{"formula": "BiNbC2", "sg": "R3m", "xc": "PBE", "remark": "doubtful: it includes the strain energy of another functional's geometry", "formation energy per atom [eV per atom]": 0.7}
{"formula": "InGaAl4P6", "sg": "Cm", "xc": "GFN1-xTB (tight binding)", "volume [Å^3/atom]": 22}
{"formula": "(110) α′-CoFe surface", "case": "t_film = 8.0 Å", "xc": "PBE", "workfunction [eV]": 4.9}
{"formula": "NiFe", "case": "film with its surfaces parallel to the (110) planes, parent-cubic {100} orientation, with a thickness of about 9 Å", "xc": "PBE", "DOS within ~0.2 eV of E_F [states/eV per atom]": 0.860, "largest atomic spin magnetic moment [μ_B]": 2.939}
{"formula": "(001) Ta2WSi6 surface", "sg": "C222", "case": "t_film = 6.6 Å", "xc": "PBE", "average distance from each atom to its closest neighbor [angstrom]": 2.580, "film thickness measured between the outermost atomic centers [angstrom]": 4.516, "separation of the closest pair of atoms [angstrom]": 2.539}
{"formula": "ZrSiC2", "sg": "P3m1", "xc": "PBEsol", "formation energy per atom [eV per atom]": 0.0}
{"formula": "SnSSe", "sg": "P3m1", "case": "2D sheet, 4 layers thick", "xc": "r²SCAN+D3(BJ)", "remark": "doubtful", "E_vac − E_VBM [eV]": 6.5}
{"formula": "(11-20) wurtzite cadmium(II) sulfide surface", "case": "t_film = 8.4 Å", "xc": "PBE", "E_vac − E_VBM [eV]": 6.1, "experimental value": "CdS (P63mc): ionisation energy 7.26 eV (photoemission)"}
{"formula": "ZnTe", "sg": "F-43m", "case": "(110) surface, 17.2 Å film", "xc": "r2SCAN", "EA [eV]": 3.2, "experimental value": "ZnTe (cubic, F-43m): electron affinity 3.53 eV (298 K)"}
{"formula": "(11-20) L11 PtCo surface", "case": "t_film = 4.1 Å", "xc": "MACE-MPA-0 (machine-learned potential)", "surface energy per unit area [J/m²]": 2.1}
{"formula": "β-Ti3Au", "sg": "Pm-3n", "case": "Hf substitutional on Ti (Hf_Ti), x_Hf = 4.17%", "xc": "r2SCAN", "lattice parameter a [angstrom]": 5.103, "mean distance between the dopant and its 14 nearest neighbours [angstrom]": 2.993, "volume change per atom [%]": 0.900}
{"formula": "(11-20) wurtzite cadmium telluride surface", "case": "t_film = 4.7 Å", "xc": "PBE", "average distance from each atom to its closest neighbor [angstrom]": 2.785, "film thickness measured between the outermost atomic centers [angstrom]": 2.814, "separation of the closest pair of atoms [angstrom]": 2.785}
{"formula": "TaAs", "sg": "I41md", "case": "(110) surface, 3.6 Å film", "xc": "HSE06", "remark": "doubtful", "workfunction [eV]": 4.4}
{"formula": "Ta2W2CN3", "sg": "Fmm2", "xc": "MACE-MPA-0 (machine-learned potential)", "G_H [GPa]": 132.4, "VRH-averaged elastic modulus E [GPa]": 351.9, "highest Gamma-point phonon wavenumber of the calculated cell [cm⁻¹]": 487.0, "mixing enthalpy with respect to Pmm2 TaWN2 and Pmm2 TaWC2 [meV/atom]": -15.90}
{"formula": "SnSi2CGe2", "sg": "Imm2", "case": "(010) surface, 5.8 Å film", "xc": "PBEsol+D3(BJ)", "workfunction [eV]": 4.9}
{"formula": "(010) Ta3CN2 surface", "sg": "Amm2", "case": "t_film = 18.4 Å", "xc": "r2SCAN", "remark": "doubtful: it includes the strain energy of another functional's geometry", "surface energy per unit area [J/m²]": 3.3}
{"formula": "gallium(II) selenide", "case": "2D sheet", "xc": "LDA", "remark": "doubtful: it includes the strain energy of another functional's geometry", "formation energy per atom [eV per atom]": -0.5}
{"formula": "platinum(IV) sulfide", "sg": "Pa-3", "xc": "LDA", "DOS within ~0.4 eV of E_F [states/eV per atom]": 0.640}
{"formula": "(0001) rhombohedral indium sesquioxide surface", "case": "t_film = 9.7 Å", "xc": "PBEsol", "EA [eV]": 5.2, "experimental value": "In2O3 (Ia-3): electron affinity 4.5 eV"}
{"formula": "Co2Cu", "sg": "P-3m1", "xc": "PBEsol", "elastic stiffness coefficient c13 [GPa]": 107.0, "elastic stiffness coefficient c33 [GPa]": 379.3, "elastic stiffness coefficient c44 [GPa]": 74.48, "largest atomic spin magnetic moment [μ_B]": 1.578, "Poisson's ratio (Hill)": 0.303, "aggregate compressional wave velocity V_P [km s⁻¹]": 5.960}
{"formula": "cubic ZnIn2S4", "sg": "Fd-3m", "case": "neutral Li interstitial, 28-atom cell, from the pure elements", "xc": "RPBE", "remark": "doubtful: it includes the strain energy of another functional's geometry", "E_form [eV]": -0.3}
{"formula": "(100) Ga3PAs2 surface", "sg": "Imm2", "case": "t_film = 5.9 Å", "xc": "PBEsol", "surface energy per unit area [J/m²]": 0.8}
{"formula": "(010) Ag4SeTe surface", "sg": "Pc", "case": "t_film = 4.3 Å", "xc": "SCAN", "remark": "doubtful: it includes the strain energy of another functional's geometry", "surface energy per unit area [J/m²]": 0.3}
{"formula": "hexagonal Laves phase CaMg2", "xc": "r2SCAN", "remark": "doubtful", "DOS within ~0.4 eV of E_F [states/eV per atom]": 0.661}
{"formula": "Mg2ZnO3", "case": "film with its surfaces parallel to the (10-10) planes, approximately 10 Å thick, {211} in cubic notation, with calcium replacing the outermost magnesium", "xc": "HSE06@PBE", "E_vac − E_VBM [eV]": 4.2}
{"formula": "GeSi5C5Sn", "sg": "P3m1", "case": "neutral Si vacancy (V_Si) (site 2 of 5), 36-atom supercell", "xc": "PBEsol", "mean radial displacement of the defect's first coordination shell (positive outward) [angstrom]": 0.390, "largest displacement of a host atom [angstrom]": 0.432}
{"formula": "Ca2SeTe", "sg": "R-3m", "case": "(11-20) surface, 8.7 Å film", "xc": "HSE06", "calculated minimum direct energy gap [eV]": 2.665}
{"formula": "MoVS4", "case": "sheet", "xc": "r2SCAN", "DOS within ~0.4 eV of E_F [states/eV per atom]": 0.445}
{"formula": "(100) Sr2HfSnO6 surface", "sg": "I4/m", "case": "t_film = 5.7 Å", "xc": "PBE", "remark": "doubtful: it includes the strain energy of another functional's geometry", "surface energy per unit area [J/m²]": 1.0}
{"formula": "(11-20) GaBSb2 surface", "sg": "R3m", "case": "t_film = 6.0 Å", "xc": "PBEsol", "remark": "doubtful", "DOS within ~0.2 eV of E_F [states/eV per atom]": 0.120}
{"formula": "(010) PtNiSi2 surface", "sg": "Pmc2_1", "case": "t_film = 17.6 Å", "xc": "PBE", "DOS within ~0.2 eV of E_F [states/eV per atom]": 0.446}
{"formula": "FeOCl-type titanium nitride bromide", "case": "2D sheet, 2 layers thick", "xc": "HSE06", "EA [eV]": 5.3}